Calculated properties

CaZn2F6 (P-31m) | HSE06 | computed E$_{gap}$ 7.29 eV
johachidolite AlCaB$_{3}$O$_{7}$ | HSE06 | computed E$_{gap}$ 7.26 eV
orthorhombic CrSmB$_{4}$ (Pbam) | r2SCAN+rVV10 (remark: 4f levels left out) | computed E$_{gap}$ 0.00 eV
TiNbGa (P63/mmc) | HSE06 | computed E$_{gap}$ 0.00 eV
zircon-type TaBO$_{4}$ | HSE06 | computed E$_{gap}$ 5.30 eV
triclinic RuSi$_{8}$As$_{8}$S$_{7}$ (P1) | r2SCAN+rVV10 | computed E$_{gap}$ 1.03 eV
triclinic Al$_{7}$SbSi$_{16}$O$_{48}$ (P1) | r2SCAN+rVV10 | computed E$_{gap}$ 3.83 eV
monoclinic ordered SiSe$_{0.0625}$S$_{1.9375}$ (C2) | B3LYP | computed E$_{gap}$ 4.63 eV
C4H4N2S2 (P21/c) | HSE06 | computed E$_{gap}$ 3.28 eV
cubic ordered InAs$_{0.875}$P$_{0.125}$ (F$\bar{4}$3m) | r2SCANh | computed E$_{gap}$ 0.64 eV
dolomite-type MgCd(CO3)2 (R-3) | HSE06 | computed E$_{gap}$ 5.79 eV
cubic SrBrCl (F$\bar{4}$3m) | HSE06 | computed E$_{gap}$ 5.93 eV
monoclinic TaCuO$_{3}$ (C2/m) | an optimally tuned hybrid with spin-orbit coupling | computed E$_{gap}$ 3.61 eV; vs observed: TaCuO3 (R-3c): band gap = 2.23 eV (powder, diffuse reflectance)
ZnGa2GeN4 (I-42m) | G0W0 with spin-orbit coupling | computed E$_{gap}$ 3.24 eV; vs observed: ZnGa2GeN4 (alloy, P63mc): band gap = 3.02 eV
MgTi8Sn7F48 (Fm-3m) | PBE0 | computed E$_{gap}$ 4.64 eV
trigonal AlFeMn (P$\bar{3}$m1), spin polarisation off | r²SCAN | computed E$_{gap}$ 0.00 eV
CsSm2CuSe4 (Cmcm) | r²SCAN (remark: 4f levels left out) | computed E$_{gap}$ 1.06 eV
monoclinic ordered AgAlTe$_{0.5}$Se$_{1.5}$ (C2) | G0W0 with spin-orbit coupling | computed E$_{gap}$ 2.43 eV
triclinic CrTe$_{8}$Se$_{7}$O$_{32}$ (P1) | HSE06 | computed E$_{gap}$ 3.36 eV
monoclinic BiLiBr$_{4}$ (C2/m) | G0W0 with spin-orbit coupling | computed E$_{gap}$ 3.34 eV
ThZr3N (Pmn21) | r²SCAN | computed E$_{gap}$ 0.00 eV
monoclinic Mo$_{2}$Ba$_{3}$O$_{9}$ (Cm) | HSE06 | computed E$_{gap}$ 3.79 eV
hexagonal Pb$_{3}$Ca$_{5}$ (P6$_{3}$/mcm) | r²SCAN | computed E$_{gap}$ 0.00 eV
Lu4MnS7 (Cm) | HSE06 | computed E$_{gap}$ 1.83 eV
tetragonal ordered Sr$_{3}$Zr$_{0.125}$Ti$_{0.875}$O$_{5}$ (I$\bar{4}$m2) | r2SCANh | computed E$_{gap}$ 4.32 eV
tetragonal VHfGe (P4/nmm) | r2SCAN+rVV10 | computed E$_{gap}$ 0.00 eV
cubic TiMg$_{6}$O$_{8}$ (Fm$\bar{3}$m) | r²SCAN | computed E$_{gap}$ 4.13 eV
trigonal MoZn$_{35}$O$_{36}$ (P3m1) | HSE06 | computed E$_{gap}$ 0.00 eV
monoclinic InSbS$_{4}$ (P2/m) | DD-RSH-CAM with spin-orbit coupling | computed E$_{gap}$ 1.39 eV
trigonal ordered AgGa$_{0.5}$Al$_{0.5}$O$_{2}$ (P$\bar{3}$m1) | an optimally tuned hybrid with spin-orbit coupling | computed E$_{gap}$ 3.16 eV
triclinic BiLaSrBaO$_{6}$ (P$\bar{1}$) | HSE06 | computed E$_{gap}$ 3.55 eV
gamma-Nb$_{5}$Si$_{3}$ | PBEsol | computed E$_{gap}$ 0.00 eV; vs observed: Nb5Si3 (I4/mcm): band gap = 0 eV (metallic, no gap)